Computed values

As measured, unstrained Sb (R-3m) has a volume of 29.96 Å³/atom (4 K, diffraction). Within PET-MAD-S 1.6 (machine-learned potential), A7 Sb (biaxially strained by +0.75% in the (0001) plane) is found to have an average volume per atom of 32 Å3/atom.
WTaSe₄ (Cmmm) was studied in GGA-PBEsol, where its average volume per atom equals 22 Å3/atom.
Within LDA, TaTiN₂ (P6̄m2) (at p = 8 GPa) is found to have an average volume per atom of 10 Å3/atom.
In the lab, BaF2 (Fm-3m) shows a volume of 19.86 Å³/atom (diffraction). Within GGA-PBE, cubic BaF₂ (Fm3̄m) is found to have an average volume per atom of 20 Å3/atom.
MoNbS₄ (P6̄m2) was studied in PBE+D3(BJ), where its average volume per atom equals 18 Å3/atom.
Within PBE+U, Rb3MnGe2O7 (C2/c) is found to have an average volume per atom of 19 Å3/atom.
Within GGA-PBEsol, Al₄CuRh (Cmmm) is found to have an average volume per atom of 16 Å3/atom.
HfAl₂BaO₆ (R32) was studied in GGA-PBE, where its average volume per atom equals 11 Å3/atom.
Within MACE-MPA-0 (machine-learned potential), CrMoO₄ (Cmm2) (-1% [100] uniaxial strain) (remark: doubtful: it relaxed to a cell whose proportions differ from the given one's by over 8%) is found to have an average volume per atom of 11 Å3/atom.
BaAlSiH (P3m1) (+2% biaxial strain in the (10-10) plane) was studied in PET-OMAD-S+D3(BJ) (machine-learned potential), where its average volume per atom equals 20 Å3/atom.
Within SevenNet-0 (machine-learned potential), BaZrO2F2 (R3m) is found to have an average volume per atom of 15 Å3/atom.
Experimentally, CdGeP2 (I-42d) has a volume of 22.15 Å³/atom (diffraction). CdGeP₂ (R3m) was studied in GGA-PBEsol, where its average volume per atom equals 23 Å3/atom.
Within LDA, HfSeN2S (I-4m2) is found to have an average volume per atom of 15 Å3/atom.
Ni₈Co₁₅B₆ (Fm3̄m) was studied in GGA-PBE, where its average volume per atom equals 10 Å3/atom.
Within optB88-vdW, Pb₂Si₄C₃Ge₃ (P3m1) is found to have an average volume per atom of 19 Å3/atom.
Within GGA-PBE, SnGe₃O₈ (Pmmm) is found to have an average volume per atom of 10 Å3/atom.
SnSSe (C2/m) (-0.75% [010] uniaxial strain) was studied in PET-OMat-S+D3(BJ) (machine-learned potential), where its average volume per atom equals 24 Å3/atom.
Within GGA-PBE, MnCs₆Sb₃ (P2₁/m) is found to have an average volume per atom of 47 Å3/atom.
Al₂Ga₂N₃P (Cm) (+1.2% [010] uniaxial strain) was studied in MACE-MPA-0 (machine-learned potential), where its average volume per atom equals 14 Å3/atom.
Within GGA-PBEsol, Pd3Ni4Ge4Si (I4mm) is found to have an average volume per atom of 14 Å3/atom.
In₄NP₃ (R3m) (-1% [11̄00] uniaxial strain) was studied in GFN1-xTB (tight binding), where its average volume per atom equals 24 Å3/atom.
As measured, unstrained ZrPtSi (Pnma) has a volume of 16.17 Å³/atom (295 K, diffraction). ZrPtSi (Pnma) (+0.75% biaxial strain in the (001) plane) was studied in PET-OMAD-S (machine-learned potential), where its average volume per atom equals 16 Å3/atom.
Experiment gives unstrained ZnTe (F-43m) a volume of 28.08 Å³/atom (diffraction). sphalerite ZnTe (biaxially strained by +1.6% in the (001) plane) was studied in rSCAN, where its average volume per atom equals 29 Å3/atom.
TiSiC₂ (P6₃mc) was studied in GGA-PBE, where its average volume per atom equals 12 Å3/atom.
Within SevenNet-0 (machine-learned potential), Ga₄InP₅ (Imm2) (+4.5% [100] uniaxial strain) is found to have an average volume per atom of 22 Å3/atom.
YSc2N3 (P-3m1) was studied in PET-MAD-S 1.6 (machine-learned potential), where its average volume per atom equals 12 Å3/atom.
In the lab, unstrained SrCl2 (Fm-3m) shows a volume of 28.30 Å³/atom (diffraction). Within GGA-PBEsol, fluorite-type SrCl₂ (Fm3̄m) (biaxially strained by -1% in the (001) plane) is found to have an average volume per atom of 27 Å3/atom.
When HfPbO3 (Pbam) is measured, the volume is 14.12 Å³/atom (diffraction). cubic perovskite HfPbO₃ was studied in TPSS, where its average volume per atom equals 14 Å3/atom.
Ga₇CoLa₂ (P4̄m2) was studied in GGA-PBE, where its average volume per atom equals 20 Å3/atom.
Within LDA, GaBC (P6̄m2) (remark: doubtful: it relaxed to a cell whose proportions differ from the given one's by over 8%) is found to have an average volume per atom of 10 Å3/atom.
SbNb₂AsO₁₀ (Pm) was studied in r²SCAN, where its average volume per atom equals 13 Å3/atom.
Zr₂PbSrO₆ (P4/mmm) was studied in r²SCAN, where its average volume per atom equals 14 Å3/atom.